HSE06@PBE predicts that Zn2SeTe (P3m1) (at 4 GPa) has a calculated lowest direct band-gap energy E_dir of 1.503 eV. Experiment gives ZnSe0.5Te0.5 (alloy, F-43m) at ambient pressure a band gap of 2.3 eV.
HSE06@PBE gives MgGeO₃ (#12) ((001)-plane biaxial strain: -1.5%) a calculated lowest direct band-gap energy E_dir of 4.620 eV. In experiments on unstrained MgGeO3 (Pbca), the optical gap is 5.68 eV (polycrystal, 295 K, diffuse reflectance).
GW (G0W0 from PBEsol) gives Cs₂SiF₆ (#225) (uniaxial strain ε = +2% along [111]) a calculated lowest direct band-gap energy E_dir of 11.06 eV.
HSE06@PBE predicts that KSrBr3 (P4/mbm) (on the lattice of KSrCl3) has a calculated lowest direct band-gap energy E_dir of 5.192 eV.